compound & symmetry & case & functional & remark & result & experimental value \\
\hline
IrPSe & P213 & - & DFT (PBEsol) & - & average volume per atom 16.3 Å³/atom & - \\
3R-MoS2 & R3m & under uniaxial strain of -1% in the [1-100] direction & PET-MAD-S 1.6+D3(BJ) (machine-learned potential) & without LO-TO splitting & maximum zone-center phonon frequency (no LO-TO splitting) 441 cm⁻¹ & unstrained MoS2 (P63/mmc): highest zone-centre phonon 470 cm⁻¹ (300 K, infrared reflectivity) \\
YZr2N3 & I4/mmm & biaxial ε∥ = -0.5%, (001) plane & HSE06 hybrid DFT & without LO-TO splitting & maximum zone-center phonon frequency (no LO-TO splitting) 513 cm⁻¹ & - \\
TaRh2In & Fm-3m & - & DFT (PBEsol) & - & enthalpy of formation -0.40 eV atom⁻¹ & - \\
cubic CaF2 & - & under uniaxial strain of -1% in the [110] direction & r2SCAN meta-GGA & without LO-TO splitting & maximum zone-center phonon frequency (no LO-TO splitting) 332 cm⁻¹ & unstrained CaF2 (fluorite, Fm-3m): highest zone-centre phonon 320 cm⁻¹ (Raman spectroscopy) \\
MnPtBr6 & R-3 & - & PBEsol+DMFT & - & largest lasting magnetic moment of any d shell in the paramagnetic regime 4.835 Bohr magnetons; max. instantaneous d moment 4.853 Bohr magnetons & - \\
SrPt5 & P6/mmm & - & r2SCAN meta-GGA & doubtful & ħω_p,ab 4.529 eV & - \\
YP5 & P21/m & +1.6% [010] uniaxial strain, lateral dimensions fixed & HSE06 hybrid DFT & - & mean NN distance 2.300 Å; minimum distance from Y to its nearest neighbors 2.947 Å; distance from Y to its farthest first-shell neighbor 3.042 Å & - \\